Simulation summary

Compound  Space group  System  Method  Remark  Ionization energy [eV]  experiment
thallium pyrovanadate (Tl₄V₂O₇)  P3̄m1  (101̄0) facet, 10.5-Å-thick slab  r2SCAN  -  5.94  -
In2GaSb3  Imm2  (100) surface, 4.5 Å film  HSE06  -  5.20  -
Te₅Se  C2  (100) facet, 17.6-Å-thick slab  PBEsol  -  4.95  -
AlS  -  sheet  LDA  -  6.25  -
LuNbO4  P21  (001) surface, 5.3 Å film  PBE  -  3.87  -
KSn₂AsBr₂  P6̄m2  (112̄0) facet, 4.2-Å-thick slab  PBE  -  4.43  -
zinc-blende titanium monocarbide  -  (110) facet, 6.7-Å-thick slab  PBE  -  3.76  -
ordered In₀.₅Sc₀.₅N  Pna2₁  (010) facet, 10.6-Å-thick slab  RPBE  -  4.13  -
Ga₃P₂As  I4̄m2  (100) facet, 7.8-Å-thick slab  MS2  -  5.39  -
In₃AlGa₂P₃As₃  P31m  (101̄0) facet, 12.3-Å-thick slab  r2SCAN  -  5.20  -
AlIn₅As₆  Cm  (010) facet, 12.7-Å-thick slab  PBEsol  -  4.95  -
ordered Sn₀.₅Ge₀.₅Se  Pmc2₁  two-dimensional (2D) nanosheet, 1-layer  SCAN  doubtful  4.90  -
dicopper tin trisulfide (Cu₂SnS₃)  Cc  (010) facet, 11.4-Å-thick slab  HSE06  -  5.62  Cu2SnS3 (Cc): ionisation energy 5.18 eV (powder, photoemission yield spectroscopy)
In₂GaAl₂Sb₅  Imm2  (100) facet, 4.5-Å-thick slab  PBE  -  4.96  -
BiSb₃Se₆  -  neutral missing selenium atom (site 1 of 6) in a sheet, 20-atom simulation cell  PBE  -  4.90  -
Sc2SnO5  -  (001) film, about 10 Å thick (on the ordered crystal's own axes)  PBE  -  5.36  -
germanium monotelluride (GeTe)  -  neutral tellurium antisite on the germanium site in a sheet, 36-atom simulation cell  PBEsol  -  4.22  -
Sn₂Ge₂SeS₇  -  two-dimensional (2D) nanosheet  PBEsol  doubtful  6.42  -
tungsten disulphide (WS₂)  P6₃/mmc  two-dimensional (2D) nanosheet, 2-layer  HSE06@PBE  -  5.48  WS2 (R3m): ionisation energy 5.74 eV (film, 1 layer)
wurtzite cadmium(II) telluride  -  (101̄0) facet, 7.9-Å-thick slab  MS2  -  5.38  CdTe (F-43m): ionisation energy 5.8 eV
W₃Se₅S  -  two-dimensional (2D) nanosheet  SCAN  doubtful  5.23  -
hafnium pentatelluride (HfTe₅)  -  two-dimensional (2D) nanosheet  r2SCAN+rVV10  doubtful: the k-points may have missed a band edge, or a crossing of bands  4.48  -
InGa₃AlP₅  R3m  (112̄0) facet, 5.9-Å-thick slab  PBEsol  -  5.43  -
Ga₂Al₂P₃As  Cm  (010) facet, 5.9-Å-thick slab  HSE06@PBE  -  6.06  -
boron antimonide (BSb)  -  germanium-on-boron substitution in a sheet, substitution level 1/16  PBE  -  4.64  -
HgTe  -  (110) film, about 7 Å thick, with S for the outermost Te  PBE  -  5.58  -
ScGe₂SbS₅  P3m1  two-dimensional (2D) nanosheet, 1-layer  LDA  doubtful  6.58  -
CaMg₂Bi₂  P3̄m1  (112̄0) facet, 9.6-Å-thick slab  r2SCAN  -  4.32  -
Li2SbNbO6  R-3  (11-20) surface, 5.1 Å film  PBEsol  -  6.65  -
NaCoF4  Cmmm  (010) surface, 7.1 Å film  PBEsol  -  7.29  -
theta-aluminium oxide  -  (100) facet, 11.6-Å-thick slab  PBEsol  -  6.99  -
Sc₂InAlN₄  C2/m  (010) facet, 7.9-Å-thick slab  PBE  -  4.01  -